1. zinc-blende Si0.5Ge0.5(110) surface (F-43m), film thickness: 17.7 Å, termination: H: PBEsol ionisation energy 4.4 eV
2. vacancy-ordered double perovskite cesium tin(IV) chloride(110) surface, film thickness 11.0 Å: PBEsol ionisation energy 7.1 eV
3. Sn3SeTe2(010) surface (C2/m), film thickness 13.1 Å: LDA ionisation energy 4.7 eV
4. rock-salt lead selenide(110) surface (Fm-3m), film thickness 8.8 Å: HSE06 ionisation energy 5.1 eV
5. α-magnesium hydride(001) surface (P4_2/mnm), film thickness 15.0 Å: r2SCAN ionisation energy 5.7 eV
6. ordered Sn0.5Ge0.5S0.25Se0.75 (Pm), two-dimensional (2D) nanosheet, 1L nanosheet: PBE (remark: doubtful) ionisation energy 4.7 eV
7. bismuth oxysulfide (Bi2O2S) (I4/mmm), (100) surface plane, film thickness 7.6 Å: PBE ionisation energy 4.9 eV
8. ordered InTe0.5Se0.5 (R3m), two-dimensional (2D) nanosheet, 3 monolayers: PBE+D3(BJ) (remark: doubtful) ionisation energy 4.8 eV
9. Janus SnSSe, two-dimensional (2D) nanosheet, 1L nanosheet: r²SCAN+D3(BJ) (remark: doubtful) ionisation energy 6.6 eV
10. Janus PtSSe (P3m1), two-dimensional (2D) nanosheet, 3 monolayers: optB88-vdW (remark: doubtful) ionisation energy 6.2 eV
11. rhombohedral bismuth telluride (R-3m), two-dimensional (2D) nanosheet, 2 monolayers: r²SCAN+D3(BJ) ionisation energy 5.3 eV [experiment: Bi2Te3 (R-3m): ionisation energy = 5.3 eV (photoemission threshold)]
12. rhombohedral antimony triselenide, two-dimensional (2D) nanosheet, 2 monolayers: r²SCAN+D4 ionisation energy 5.4 eV [experiment: Sb2Se3 (orthorhombic, Pbnm setting, Pnma): ionisation energy = 5.13 eV ((100) face, XPS valence band edge and secondary electron cut-off)]